DFT results

## NbBiSe4 in Cm, #8
PET-OMat-S (machine-learned potential) results
volume per atom: 29.0 Å^3/atom

## SrCu4As2 in R-3m, -1% biaxial strain in the (0001) plane
DFT (PBEsol) results
volume per atom: 16.3 Å^3/atom
measured: unstrained SrCu4As2 (R-3m): volume 17.08 Å³/atom (diffraction)